Calculated properties

[rSCAN] rock-salt LiCl, (110) surface plane, 9.0 Å thick layer: E_vac − E_VBM = 6.98 eV
[PBE+D3(BJ)] BiSbSTe2 (space group R3m), ultrathin sheet, 2 layers thick: cleaving energy = 0.53 J/m2
[PBE] BaSe2 (space group C2/c), (010) surface plane, 4.8 Å thick layer (remark: doubtful: it includes the strain energy of another functional's geometry): surface energy = 0.46 J/m2
[PBEsol] brookite TiO2 (space group Pbca) (remark: doubtful: it includes the strain energy of another functional's geometry): formation energy per atom = -3.13 eV/atom; vs measured: formation enthalpy -941.8 kJ/mol (brookite, 298 K)
[PET-OMat-S (machine-learned potential)] ordered Hf1.5Zr1.5CN (space group P1), point defect Se(N) (next to 4 Hf and 2 Zr), on 1 of 6 sublattice sites: substitutional energy = 3.22 eV
[LDA] TaNb2CN2 (space group Imm2), (010) surface plane, 8.8 Å thick layer: DOS near E_F (about ±0.2 eV) = 0.439 states/eV per atom
[r²SCAN+rVV10] ordered SnS0.5SeTe0.5 (space group Pm), ultrathin sheet, 1-layer (remark: doubtful): electron affinity (EA) = 5.51 eV
[PBE+D3(BJ)] WTiS2Se2 (space group Cm): lattice constant a = 12.21 Å, lattice constant b = 3.274 Å, c = 5.762 Å, calculated density = 6.646 g/cm³, mean distance to the closest neighbouring atom = 2.443 Å, conventional unit-cell parameter β = 100.1 deg
[PBE] CsCl-type NiAl, point defect Zn(Al), on 1 of 16 sublattice sites (remark: doubtful: it includes the strain energy of another functional's geometry): substitutional energy = 0.83 eV
[PBEsol] CdZnO2 (space group R3m), (11-20) surface, 8.4 Å film: E_vac − E_VBM = 5.71 eV
[PBE] Zr2CoNiIn (space group Cmmm): formation energy per atom = -0.45 eV/atom
[LDA] ordered Zr0.5Ti0.5O2 (space group I-4m2), (100) surface plane, 5.8 Å thick layer: calculated lowest direct band-gap energy E_dir = 2.767 eV; vs measured: bulk Zr0.5Ti0.5O2 (alloy, Pbcn): band gap 3.65 eV (diffuse reflectance at room temperature)
[revPBE] TiMoN2 (space group P-3m1), (10-10) surface, 4.9 Å film: DOS near E_F (about ±0.2 eV) = 0.560 states/eV per atom
[AM05] ordered Mg0.5Zn0.5S0.25Se0.25Te0.5 (space group Pm): calculated VBM–CBM gap = 1.28 eV
[PET-OMat-S (machine-learned potential)] NiCu2Al3 (space group P-3m1): volume = 12.7 Å^3/atom
[SCAN] CdZnNBr (space group R3m), (11-20) surface plane, 6.9 Å thick layer: electron affinity (EA) = 4.69 eV
[PBEsol] Pb3SSeTe (space group P3m1), (11-20) surface plane, 8.7 Å thick layer: mean distance to the closest neighbouring atom = 2.822 Å, film thickness (nucleus to nucleus) = 6.934 Å, smallest interatomic separation = 2.729 Å
[HSE06@PBE] ε-In2S3, (10-11) surface plane, 11.0 Å thick layer: E_vac − E_VBM = 7.05 eV
[PBEsol] CrFeB4 (space group P-6m2), point defect Co(Fe), on 1 of 4 sublattice sites: lattice constant a = 2.781 Å, c = 6.902 Å, mean distance between the dopant and its 8 nearest neighbours = 2.086 Å, volumetric strain based on volume per atom = 0.226 %
[rSCAN] NaYS2 (space group R-3m) (remark: doubtful: it includes the strain energy of another functional's geometry): formation energy per atom = -2.16 eV/atom
[HSE06@PBE] ordered In0.5Ga0.5P0.5As0.5 (space group Pm), (010) surface plane, 10.2 Å thick layer: E_vac − E_VBM = 5.44 eV
[MACE-MPA-0+D3(BJ) (machine-learned potential)] LuScO2Br2 (space group P4mm): volume = 18.4 Å^3/atom
[MACE-MPA-0 (machine-learned potential)] Zr2AlN (space group P6_3/mmc), point defect V(Zr)^{0}, relative to the pure elements, supercell of 32 atoms: E_form = 3.12 eV
[PBEsol] Zn2HfSnO6 (space group P2_1/c), (010) surface plane, 8.0 Å thick layer: mean distance to the closest neighbouring atom = 1.956 Å, film thickness (nucleus to nucleus) = 7.595 Å, smallest interatomic separation = 1.886 Å